DFT results

formula	space group	case	theory	remark	WF [eV]	experiment
Y₂Ni₆B	-	(111)-oriented slab, slab thickness of about 9 Å, indexed in the ordered cell, Y atoms nearest the surface replaced with Er	GGA-PBEsol	-	3.60	-
Sc₄PS₄	I4/m	(1 1 0) surface plane, 17.3 Å slab	HSE	-	3.41	-
MnIr₄	I4/m	(0 0 1) surface plane, 7.6 Å slab	r²SCAN	not the ground state	5.18	-
Y₂CuAs₂	P6₃/mmc	(11-20) surface plane, 6.1 Å slab	HSE	-	3.36	-
Y₃CoTe	P2₁/m	(0 1 0) surface plane, 11.6 Å slab	HSE	-	2.81	-
TiNi₂Al₅	-	(100)-oriented slab, slab thickness of about 8 Å, indexed in the ordered cell, Al atoms nearest the surface replaced with Si	r²SCAN	-	4.83	-
C40 vanadium disilicide	-	(11-20) surface plane, 7.5 Å slab	HSE	-	4.42	VSi2 (P6422): work function = 4.63 eV (photoemission in ultrahigh vacuum)
RhCo₂Pt	I-4m2	(1 0 0) surface plane, 7.4 Å slab	HSE	-	4.52	-
CoPd	P-3m1	(10-10) surface plane, 4.6 Å slab	GGA-PBEsol	doubtful: the cells may differ in a second way, such as a distortion that only some of them made, so their differences needn't come from the stated change	5.07	-
Ti₃MoCo₂	-	(101)-oriented slab, approximately 9 Å thick, {310} in cubic notation, with rhodium replacing the outermost cobalt	GGA-PBEsol	-	4.20	-
TaIr	I4₁/amd	(1 0 0) surface plane, 9.7 Å slab	mBEEF	-	4.57	-
TiCrN	P4/nmm	(1 0 0) surface plane, 7.3 Å slab	GGA-PBEsol	doubtful	3.68	-